Simulation summary

Within r²SCAN+rVV10, GeSi2Te5 (space group #2) is found to have a calculated bandgap energy of 0.81 eV. Within BEEF-vdW, LaCuAl (space group #189) is found to have a density of 5.82 g cm⁻³ and a density of states at the Fermi level of 0.65 per eV per atom. Within r2SCAN, Mg2IrO4 (space group #74) is found to have a density of 6.56 g cm⁻³, an energy above the convex hull of competing phases of 77 meV/atom and a cohesive energy (E_coh) of 5.16 eV/atom. LuNiO2 (space group #11) was studied in r²SCAN+U (remark: the magnetic order is undecided), where its net spin moment equals 0.25 μ_B/atom. Within r²SCAN+rVV10, Gd2PdAuSe5 (space group #11) (remark: the magnetic order is undecided) is found to have a net spin moment of 0.00 μ_B/atom. HfMnSn2 (space group C2/m) was studied in r2SCAN, where its E_form equals -0.12 eV/atom. Sr3SnO4 (space group #36) was studied in r2SCAN, where its average volume per atom equals 17.2 Å³ per atom. The (01-12) surface of TiV2N3 (space group #164) was studied in r2SCAN, where its E_surf equals 1.39 J m⁻². Ni2MoO5 (space group #2) was studied in r²SCAN+U, where its E_form equals -1.55 eV/atom. Ge3N4 (space group P-3m1) was studied in r2SCAN, where its shear modulus equals 73 GPa and its tensile modulus equals 175 GPa. In experiments on Ge3N4 (Fd-3m), the shear modulus is 188 GPa (laser ultrasonics). Within r2SCAN, the (10-12) surface of Mn2Co3NiSi3 (space group #193) is found to have an E_surf of 1.67 J m⁻². Al4SiC2 (space group #156) was studied in r2SCAN, where its net spin moment equals 0.00 μ_B/atom.